Simulation summary

SrZn2N2 [P-3m1] by WC -> calculated band gap 0.41 eV; vs expt.: band gap = 1.6 eV (powder)